greenockite (cadmium(II) sulfide), (10-10) slab, d_slab = 10.9 Å
functional: PBE0@PBE
calculated smallest direct gap: 3.032 eV
observed: bulk CdS (P63mc): band gap = 2.4 eV (bulk)

ZnSiN2 (space group P3m1)
functional: HSE06@PBE
calculated smallest direct gap: 2.088 eV

cuprous iodide (CuI) (space group #156), isolated sheet, N = 2 layers
functional: PBE+D3(BJ)
calculated smallest direct gap: 1.863 eV
observed: bulk CuI (F-43m): band gap = 2.95 eV (298 K)

HfZrO4 (space group Cmmm), (100) surface, 6.8 Å film
functional: AM05
calculated smallest direct gap: 3.949 eV

wurtzite aluminium antimonide (space group #186)
functional: SCAN
calculated smallest direct gap: 1.265 eV
observed: AlSb (zincblende, F-43m): smallest direct gap = 2.22 eV (298 K, electroreflectance)

Cd2ZnSeTe2 (space group Imm2), (010) surface, 4.4 Å film
functional: PBE0@PBE
calculated smallest direct gap: 3.019 eV

rutile-type silicon(IV) oxide
functional: r²SCAN+D3(BJ)
calculated smallest direct gap: 5.957 eV
observed: optical gap = 8.75 eV (single crystal, 290 K, optical absorption threshold)

In3NP2 (11-20) surface (space group #156), d_slab = 5.9 Å
functional: HSE06+D3(BJ)
calculated smallest direct gap: 1.588 eV